{"formula": "Ta6Ga5", "sg": "P63/mmc", "xc": "HSE", "average DOS within approximately ±0.4 eV of the Fermi level [states/eV per atom]": 0.314}
{"formula": "Na2HfI6", "sg": "R-3", "xc": "r2SCAN+D3(BJ)", "remark": "doubtful", "CBM effective mass [m0]": 1.63}
{"formula": "Zr5Ge3", "sg": "P63/mcm", "case": "Ti substituting for Zr (15-fold site), 1 in 20", "xc": "GGA-PBEsol", "average DOS within approximately ±0.4 eV of the Fermi level [states/eV per atom]": 0.561}
{"formula": "Sr4Sn3Si", "sg": "Pmm2", "xc": "r²SCAN", "atomic volume [Å^3/atom]": 33.2}
{"formula": "LaYGa2O6", "sg": "R32", "xc": "WC", "atomic volume [Å^3/atom]": 11.5}
{"formula": "Y8PTe4Se3", "sg": "R-3m", "case": "neutral He interstitial, 32-atom cell, from the pure elements", "xc": "HSE", "remark": "doubtful: it includes the strain energy of another functional's geometry", "formation enthalpy [eV]": 1.67}
{"formula": "Sr4Mg3", "sg": "P6/mmm", "case": "O_i^{0}, 42 atoms per supercell", "xc": "rev-vdW-DF2", "average DOS within approximately ±0.4 eV of the Fermi level [states/eV per atom]": 1.040}
{"formula": "low-temperature orthorhombic NaCN", "sg": "Pmmn", "xc": "HSE", "atomic volume [Å^3/atom]": 16.2}
{"formula": "Co4B6O13", "sg": "I-43m", "case": "V_B^{0}, 46-atom supercell, referenced to the pure elements", "xc": "r2SCAN+rVV10", "remark": "not the ground state", "formation enthalpy [eV]": 8.56}
{"formula": "Cs2AgCl7", "sg": "I4/mmm", "xc": "HISS", "calculated band gap [eV]": 2.33}
{"formula": "TaSnS4", "sg": "P21/m", "case": "sheet, 1 layer", "xc": "r2SCAN+D3(BJ)", "E_form [eV atom⁻¹]": -0.83}
{"formula": "Cd4Zn4SSe7", "sg": "Pm", "case": "Tl_Cd (site 4 of 4), sublattice concentration 1/8", "xc": "GGA-PBEsol", "remark": "doubtful", "total spin magnetic moment of the cell [Bohr magnetons]": 0.259, "largest local spin magnetic moment μ_spin [Bohr magnetons]": 0.048}
{"formula": "YMn2B2 (100)", "sg": "I4/mmm", "case": "3.4 Å thick film", "xc": "GGA-PBEsol", "average DOS within approximately ±0.2 eV of the Fermi level [states/eV per atom]": 0.974, "spin polarisation near the Fermi level [%]": -52.29, "largest local spin magnetic moment μ_spin [Bohr magnetons]": 2.515}
{"formula": "gadolinium orthovanadate (001)", "sg": "I41/a", "case": "5.6 Å thick film", "xc": "r²SCAN", "electron affinity χ [eV]": 3.94}
{"formula": "Hf4CN", "sg": "I41md", "xc": "GGA-PBEsol", "atomic volume [Å^3/atom]": 15.5}
{"formula": "δ-gallium monoselenide", "sg": "P63mc", "experimental value": "volume = 24.41 Å³/atom (diffraction)", "xc": "PBEsol+D3(BJ)", "atomic volume [Å^3/atom]": 23.2}
{"formula": "hafnium(III) nitride", "sg": "P63/mmc", "case": "C_i^{0}, N-rich environment, 36 atoms per supercell", "xc": "SCAN+rVV10", "remark": "doubtful: it includes the strain energy of another functional's geometry", "formation enthalpy [eV]": 4.34}
{"formula": "disodium calcium diphosphate", "sg": "P-1", "case": "V_Na^{0} (6-fold site), 48 atoms per supercell", "xc": "HISS", "calculated maximum gap around the Fermi energy [eV]": 7.290, "calculated HOMO-LUMO gap [eV]": 0.129, "total spin magnetic moment of the cell [Bohr magnetons]": 1, "largest local spin magnetic moment μ_spin [Bohr magnetons]": 0.318}
{"formula": "Ir2CoAl", "sg": "P3m1", "xc": "mBEEF", "net magnetic moment μ [Bohr magnetons per atom]": 0.50}
{"formula": "NaGaGeO4", "sg": "I-4", "case": "Sn_Ga, sublattice concentration 1/5", "xc": "PET-OMat-S (machine-learned potential)", "ΔE_sub [eV]": 2.12}
{"formula": "LaCu3Ga4", "sg": "P4/mmm", "case": "neutral Cu-on-Ga antisite, 32-atom cell", "xc": "r²SCAN", "average DOS within approximately ±0.4 eV of the Fermi level [states/eV per atom]": 0.423}
{"formula": "Sr4CaO5 (001)", "sg": "I4/m", "case": "7.6 Å thick film", "xc": "GGA-PBEsol", "electron affinity χ [eV]": 1.14}
{"formula": "In4AsSb3", "sg": "I-42m", "xc": "GGA-PBEsol", "atomic volume [Å^3/atom]": 33.0}
{"formula": "barium fluosilicate (110)", "sg": "Fm-3m", "case": "9.0 Å thick film", "xc": "HSE", "calculated min. direct gap [eV]": 6.679}